| formula | space group | case | functional | calculated band gap [eV] | measured |
|---|---|---|---|---|---|
| cubic barium zirconate | Pm-3m | [001] axis strained uniaxially by +2.25% | HSE06@PBE | 4.91 | unstrained BaZrO3 (cubic perovskite, Pm-3m): band gap 4.8 eV (powder, UV-visible spectroscopy) |
| rocksalt lithium chloride | - | - | GW (G0W0@PBE) | 9.05 | band gap 9.5 eV (rock-salt, approximate) |